First-principles data

We ran vdW-DF2 on CaInSn4 (space group C2/m) and found that its density of states within about 0.4 eV of the Fermi energy is 0.464 states/eV per atom.
We ran r2SCAN on Pb5Ge2Si3 (space group Imm2) (on the lattice of Sn5Ge2Si3) and found that its mean NN distance is 2.563 Å and its average distance from the Pb site to its 4 nearest neighbors is 2.764 Å.
We ran PBEsol on In2Al4Sb3As3 (space group P3m1) and found that its bulk elastic modulus is 55 GPa.
When Hf2Nb2Cu (space group I4/mmm) is calculated with PBEsol, the formation energy is -0.07 eV/atom.
When Li3BN2 (space group P4_2/mnm) (at 15 GPa) is calculated with LDA, the average volume per atom is 7.6 Å³ per atom. As measured, Li3BN2 (P42/mnm) at ambient pressure has a volume of 9.45 Å³/atom (diffraction).
When Hg3ZnSe4 (space group R3m) is calculated with CAM-B3LYP, the calculated direct band gap is 2.503 eV.
When Ti6O (space group P-31m) is calculated with HSE06 (remark: doubtful: it includes the strain energy of another functional's geometry), the formation energy is -0.86 eV/atom.
We ran AM05 on Hf3Mo (space group Immm) and found that its density of states within about 0.2 eV of the Fermi energy is 0.954 states/eV per atom and its mean magnitude of the group velocity on the Fermi surface is 3.697 10⁵ m/s.